Calculated properties

wolframite-type MgWO4 (P2/c)
functional: HSE06
lattice thermal conductivity in its best direction at 300 K by the Boltzmann equation in HSE06: 9.00 W/(m K)

triclinic Gd3CuO6 (No. 2), temperature: 300, grain: 20
functional: HSE06
remark: without scattering by spins
lattice thermal conductivity in its best direction at 300 K by the Boltzmann equation in HSE06: 3.88 W/(m K)
mean lattice thermal conductivity with one isotope of each element at 300 K by the Boltzmann equation in HSE06: 3.43 W/(m K)
lattice thermal conductivity along a at 300 K by the Boltzmann equation in HSE06: 3.70 W/(m K)
lattice thermal conductivity along b at 300 K by the Boltzmann equation in HSE06: 3.60 W/(m K)
lattice thermal conductivity along c at 300 K by the Boltzmann equation in HSE06: 2.93 W/(m K)

Zn3In2Te6 (Cm), temperature: 300
functional: HSE06
lattice thermal conductivity in its best direction at 300 K by the Boltzmann equation in HSE06: 3.69 W/(m K)
mean lattice thermal conductivity with one isotope of each element at 300 K by the Boltzmann equation in HSE06: 3.53 W/(m K)
share of the heat-carrying phonons' scattering that is by four-phonon collisions at 300 K by the Boltzmann equation in HSE06: 9.9 %
free path beyond which half of the heat is carried at 300 K by the Boltzmann equation in HSE06: 91.5 nm
lattice thermal conductivity along a at 300 K by the Boltzmann equation in HSE06: 3.69 W/(m K)
lattice thermal conductivity along b at 300 K by the Boltzmann equation in HSE06: 3.12 W/(m K)

MgBeSe2 (I-42d)
functional: HSE06
lattice thermal conductivity in its best direction at 300 K by the Boltzmann equation in HSE06: 20.08 W/(m K)

rutile GeO2 (P42/mnm), temperature: 300
functional: HSE06
lattice thermal conductivity in its best direction at 300 K by the Boltzmann equation in HSE06: 62.84 W/(m K)
mean lattice thermal conductivity with one isotope of each element at 300 K by the Boltzmann equation in HSE06: 48.95 W/(m K)
share of the heat-carrying phonons' scattering that is by four-phonon collisions at 300 K by the Boltzmann equation in HSE06: 2.0 %
free path beyond which half of the heat is carried at 300 K by the Boltzmann equation in HSE06: 64.1 nm
lattice thermal conductivity along a at 300 K by the Boltzmann equation in HSE06: 38.30 W/(m K)
lattice thermal conductivity along b at 300 K by the Boltzmann equation in HSE06: 38.30 W/(m K)
experiment: GeO2 (P42/mnm): thermal conductivity 52.9 W/(m K) (film, 1100 nm, along c, 300 K, time-domain thermoreflectance)

orthorhombic Sn2Te3 (No. 62), temperature: 300
functional: HSE06+D3
remark: without scattering by electrons
lattice thermal conductivity in its best direction at 300 K by the Boltzmann equation in HSE06: 1.67 W/(m K)
mean lattice thermal conductivity with one isotope of each element at 300 K by the Boltzmann equation in HSE06: 0.84 W/(m K)
lattice thermal conductivity along a at 300 K by the Boltzmann equation in HSE06: 0.47 W/(m K)
lattice thermal conductivity along b at 300 K by the Boltzmann equation in HSE06: 1.67 W/(m K)
lattice thermal conductivity along c at 300 K by the Boltzmann equation in HSE06: 0.36 W/(m K)

orthorhombic GeO (No. 19)
functional: HSE06
lattice thermal conductivity in its best direction at 300 K by the Boltzmann equation in HSE06: 2.86 W/(m K)

monoclinic Y3GaTe2 (No. 12), temperature: 300
functional: HSE06
remark: without scattering by electrons; metallic, and in good metals electrons carry most of the heat; the lattice part leaves out scattering by electrons, so may be too high
lattice thermal conductivity in its best direction at 300 K by the Boltzmann equation in HSE06: 9.39 W/(m K)
mean lattice thermal conductivity with one isotope of each element at 300 K by the Boltzmann equation in HSE06: 9.05 W/(m K)
lattice thermal conductivity along a at 300 K by the Boltzmann equation in HSE06: 9.38 W/(m K)
lattice thermal conductivity along b at 300 K by the Boltzmann equation in HSE06: 8.21 W/(m K)
lattice thermal conductivity along c at 300 K by the Boltzmann equation in HSE06: 9.01 W/(m K)